Computed values

Task: estimate the PET-OMat-S (machine-learned potential) result for β-platinic oxide [Pnnm, orthorhombic] (+2.4% (001) biaxial strain, out-of-plane dimension fixed).
Answer: strain energy 15.53 meV/atom and average of the two in-plane principal stresses (tension taken as positive) 8.774 GPa

As measured, SiC (F-43m) has a bulk modulus of 227 GPa (3C, Raman).
Task: estimate the PET-OMat-S (machine-learned potential) result for 3C-carborundum [F-43m, cubic].
Answer: bulk modulus K 211 GPa

Task: estimate the GGA-PBE result for ordered Ge0.5Si0.5O2 [Cmmm, orthorhombic] (-0.5% (100) biaxial strain).
Answer: first-shell O bond distance (max.) 1.944 Å and lattice strain Δd/d_0 of the (100) planes 0.178 %

Task: estimate the SevenNet-0 (machine-learned potential) result for WC-type niobium(III) nitride [P-6m2, hexagonal].
Answer: lowest optical phonon frequency at Γ (imaginary shown as negative) 475.5 cm^-1

Q: What does GGA-PBE give for PbGe2SiO8 [C2, monoclinic] (+1% uniaxial strain parallel to [100]) (remark: doubtful)?
A: The direction-averaged hole mass m_h (harmonic mean) is 4.413 m₀.

Q: What does GGA-PBEsol give for diniobium pentoxide [Pbam, orthorhombic]?
A: The energy relative to the I4/mmm phase is -72.17 meV/atom.

Task: estimate the MACE-MPA-0 (machine-learned potential) result for YTaReZn [F-43m, cubic].
Answer: Hill shear modulus 41.95 GPa, Young's modulus (Voigt–Reuss–Hill average) 114.8 GPa, elastic modulus C11 192.0 GPa, elastic modulus C12 122.7 GPa, elastic modulus C44 47.65 GPa and Poisson's ratio (Voigt–Reuss–Hill average) 0.369

Task: estimate the GGA-PBE result for MnZn [Pm-3m, cubic].
Answer: net spin moment 1.41 μB per atom

Task: estimate the PET-OMat-S+D3(BJ) (machine-learned potential) result for Cd4PTe2Br [Pmm2, orthorhombic] (+0.8% uniaxial strain parallel to [100]).
Answer: strain energy 0.257 meV/atom and σ (uniaxial, tension positive) 0.320 GPa

Q: What does r2SCAN meta-GGA give for CoPtNi6Si8 [Pm, monoclinic]?
A: The density of states within about 0.4 eV of the Fermi energy is 0.260 states/eV per atom.

In the lab, unstrained Se (hexagonal selenium, P3121) shows a band gap of 1.8 eV (quoted experimental value).
Task: estimate the DFT-LDA result for trigonal elemental selenium [P3221, trigonal] (+4.5% shear deformation between [1-100] and [0001]).
Answer: theoretical E_g 0.17 eV

Q: What does GGA-PBE give for TbMn4Co5Ge4 [I4/mcm, tetragonal]?
A: The heat of formation is -0.19 eV atom⁻¹.

Task: estimate the GGA-PBEsol result for Mo2Re [Fmmm, orthorhombic] (+1% (001) biaxial strain).
Answer: density of states within about 0.2 eV of the Fermi energy 0.883 states/eV per atom, mean carrier speed at the Fermi energy 6.493 10⁵ m/s, strain energy 4.311 meV/atom and average of the two in-plane principal stresses (tension taken as positive) 4.809 GPa

Q: What does rev-vdW-DF2 give for AlB2N3 [Fmm2]?
A: The average volume per atom is 10.8 Å3/atom.

In the lab, GaP (F-43m) shows a band gap of 2.24 eV (p-type).
Task: estimate the HSE03 result for GaP [P-6m2].
Answer: theoretical E_g 0.00 eV

Task: estimate the optB88-vdW result for Cd6S5Se [P3m1] (+1.6% biaxial strain in the (10-10) plane, other dimensions held).
Answer: strain energy 4.849 meV/atom and average of the two in-plane principal stresses (tension taken as positive) 1.767 GPa